{"compound": "CaAlSiN3", "space_group": "Cc", "method": "HSEsol", "calculated minimum vertical gap between the valence and conduction bands [eV]": 4.70, "lab value": "CaAlSiN3 (Cmc21): optical gap = 5.3 eV (powder, absorption edge, approximate, diffuse reflection)"}
{"compound": "BiO(IO3)", "space_group": "Pca21", "method": "AM05", "calculated minimum vertical gap between the valence and conduction bands [eV]": 2.65}
{"compound": "Cu3PS4", "space_group": "Pmn2_1", "system": "r²SCAN-relaxed geometry", "method": "an optimally tuned hybrid with spin-orbit coupling", "calculated minimum vertical gap between the valence and conduction bands [eV]": 2.44}
{"compound": "CaI2", "space_group": "P-3m1", "system": "on the r2SCAN+rVV10 structure", "method": "r2SCAN0", "calculated minimum vertical gap between the valence and conduction bands [eV]": 6.29}
{"compound": "Ba4Ge3S9Cl2", "space_group": "P63", "system": "on the r2SCAN+rVV10 structure", "method": "DD-RSH-CAM with spin-orbit coupling", "calculated minimum vertical gap between the valence and conduction bands [eV]": 4.76, "lab value": "band gap = 2.91 eV (hexagonal)"}
{"compound": "SnP2S6", "space_group": "R3", "method": "r2SCAN0", "calculated minimum vertical gap between the valence and conduction bands [eV]": 3.42}
{"compound": "BaPd(IO3)4", "space_group": "P1", "method": "r2SCANh", "calculated minimum vertical gap between the valence and conduction bands [eV]": 3.45, "lab value": "band gap = 1.97 eV (UV-vis diffuse reflectance)"}
{"compound": "Cs3Cu2I5", "space_group": "Pnma", "system": "on the r2SCAN+rVV10 structure", "method": "DD-r2SCANH with spin-orbit coupling", "calculated minimum vertical gap between the valence and conduction bands [eV]": 4.94, "lab value": "band gap = 3.8 eV (single crystal)"}
{"compound": "NbSbO4", "space_group": "Pna2_1", "method": "PBE0", "calculated minimum vertical gap between the valence and conduction bands [eV]": 4.63, "lab value": "band gap = 3.12 eV (powder)"}
{"compound": "monoclinic CsH2PO4", "space_group": "P2_1/m", "method": "DFT-r2SCAN", "calculated minimum vertical gap between the valence and conduction bands [eV]": 6.09}
{"compound": "CsYZnSe3", "space_group": "Cmcm", "method": "DFT-HSE06", "calculated minimum vertical gap between the valence and conduction bands [eV]": 3.13, "lab value": "band gap = 2.41 eV ((010) face, optical)"}
{"compound": "Eu2ZnGe2OS6", "space_group": "P-421m", "method": "HSEsol", "calculated minimum vertical gap between the valence and conduction bands [eV]": 1.90, "lab value": "band gap = 2.35 eV (powder, diffuse reflectance)"}